Compound & Symmetry & System & Theory & Remark & Result & observed \\
\hline
InSbSeTe$_{2}$ & - & neutral selenium vacancy in a sheet, periodic cell with 35 atoms & PBEsol+D3 & doubtful & ionisation energy 5.0 eV & - \\
CaY2Cu & P4/mmm & neutral Cu vacancy, 32-atom cell, from the pure elements & DFT-PBEsol & - & ΔE$_{f}$ 1.2 eV & - \\
AlBN$_{2}$ & P$\bar{4}$m2 & neutral nitrogen vacancy (next to 4 Al), periodic cell with 32 atoms & DFT-PBEsol & - & total magnetic moment per cell 0.998 μB; maximum local spin moment 0.055 μB & - \\
AgIn$_{2}$Sr & Cmcm & neutral silver antisite on the indium site, 32-atom supercell, referenced to the pure elements & DFT-r2SCAN & - & ΔE$_{f}$ 0.6 eV & - \\
MoTe$_{2}$ & P$\bar{6}$m2 & ultrathin sheet, number of layers: 3 & r2SCAN+rVV10 & doubtful & EA 4.0 eV & MoTe2 (P63/mmc): electron affinity = 4.14 eV (film, 5.6 nm, UPS valence edge combined with the Tauc gap) \\
Li4Ti4Pt4AlGa3 & I4mm & - & DFT-r2SCAN & - & theoretical density 8.519 g/cm³; mean nearest-neighbour (NN) spacing 2.622 Å; a 6.528 Å; lattice parameter c 11.30 Å; Ga–neighbour distance averaged over the 10 closest atoms 2.733 Å; Al–neighbour distance averaged over the 10 closest atoms 2.730 Å & - \\
Ag$_{6}$Au$_{3}$NiRh$_{2}$ & Cmmm & - & MVS & - & electronic DOS in a window of about ±0.4 eV centered on the Fermi energy 0.717 states/eV per atom; degree of spin polarisation around E$_{F}$ -52.78 %; maximum local spin moment 0.781 μB & - \\
CaPtSb & Pnma & arsenic on the antimony site, dopant: As, 25% & DFT-PBEsol & - & electronic DOS in a window of about ±0.4 eV centered on the Fermi energy 0.400 states/eV per atom & - \\
Pd$_{3}$SeTe$_{3}$ & Cm & - & HSE06+D3(BJ) & - & electronic DOS in a window of about ±0.4 eV centered on the Fermi energy 0.340 states/eV per atom & - \\
Br$_{4}$Cs$_{2}$Mg & I4/mmm & (100)-oriented surface, t$_{film}$ = 13.4 Å & DFT-HSE06 & - & EA 1.8 eV & - \\
GeLa$_{2}$Ru$_{2}$Si & P4mm & neutral ruthenium interstitial, 24-atom supercell, referenced to the pure elements & DFT-r2SCAN & - & ΔE$_{f}$ 1.1 eV & - \\
FH$_{2}$K$_{3}$ & Immm & - & DFT-r2SCAN & - & formation energy from the elements -1.2 eV/atom & - \\
K1 Mn1 O4 & - & (001)-oriented film, around 11 Å in thickness & DFT-HSE06 & - & EA 5.4 eV & - \\
SiC & R3m & sheet, 2 layers & DFT (LDA) & doubtful & ionisation energy 5.0 eV & SiC (cubic, F-43m): ionisation energy = 7 eV (photoemission threshold) \\
BiCaRh & Pnma & (100)-oriented surface, t$_{film}$ = 3.6 Å & r2SCAN+SOC & doubtful: it includes the strain energy of another functional's geometry & E$_{surf}$ 0.7 J m⁻² & - \\
CuK$_{2}$NbSe$_{4}$ & Fddd & (100)-oriented surface, t$_{film}$ = 7.1 Å & BEEF-vdW & doubtful: a missing or small moment may come from starting with too little spin, or none & work function Φ 4.1 eV & - \\
CaCuSb & P6$_{3}$/mmc & (11$\bar{2}$0)-oriented surface, t$_{film}$ = 4.4 Å & DFT-r2SCAN & - & EA 2.9 eV & - \\
AlC$_{3}$Ta$_{4}$ MAX phase & - & cadmium on the aluminum site, dopant: Cd, 25% & DFT-PBEsol & - & electronic DOS in a window of about ±0.4 eV centered on the Fermi energy 0.284 states/eV per atom & - \\
CuTi$_{3}$Zn$_{2}$ & P4/mmm & (110)-oriented surface, t$_{film}$ = 5.9 Å & r2SCAN+D3(BJ) & - & work function Φ 3.9 eV & - \\
MgIrCoAl & F-43m & (110) surface, 16.8 Å film & DFT-HSE06 & - & calculated band-gap energy 0.0 eV & - \\
CrFe4Rh & F-43m & neutral Rh vacancy, 24-atom cell, from the pure elements & DFT-PBEsol & doubtful & ΔE$_{f}$ 3.4 eV & - \\
Cu3VS3Se & R3m & Br substituting for S, 1 in 12 & r2SCAN+rVV10 & doubtful: it includes the strain energy of another functional's geometry & energy of substitution 0.9 eV & - \\
BiVO4 & Pbcn & - & DFT-HSE06 & - & formation energy from the elements -2.0 eV/atom & - \\
Al$_{5}$GaMn$_{4}$ & C2/m & - & AM05 & - & calculated band-gap energy 0.0 eV & - \\
rhombohedral LaOF & R-3m & - & DFT-HSE06 & - & calculated band-gap energy 5.9 eV & - \\
Cr$_{3}$Fe$_{2}$MgO$_{8}$ & R3m & - & DFT-PBEsol & - & electronic DOS in a window of about ±0.4 eV centered on the Fermi energy 0.475 states/eV per atom; degree of spin polarisation around E$_{F}$ -8.64 %; maximum local spin moment 3.339 μB & - \\
CrLaS$_{3}$ & Pnma & (001)-oriented surface, t$_{film}$ = 13.0 Å & DFT-PBEsol & - & EA 4.4 eV & - \\
SeSr$_{6}$Te$_{5}$ & C2/m & - & DFT-r2SCAN & - & formation energy from the elements -2.1 eV/atom & - \\
RhAgTe4 & P2/m & Sb substituting for Ag, 1 in 4 & DFT-HSE06 & - & electronic DOS in a window of about ±0.4 eV centered on the Fermi energy 0.295 states/eV per atom & - \\
In6Al2P7Sb & R3m & Sn substituting for In (site 2 of 6), 1 in 18 & r2SCAN+rVV10 & doubtful & total magnetic moment per cell 0.355 μB; maximum local spin moment 0.049 μB & - \\
SrHOBr & P63mc & (11-20) surface, 8.3 Å film & DFT-r2SCAN & - & calculated minimum direct band gap 4.835 eV & - \\
AgCaS$_{3}$Y & P2$_{1}$/m & (100)-oriented surface, t$_{film}$ = 14.6 Å & DFT-PBEsol & - & EA 4.5 eV & - \\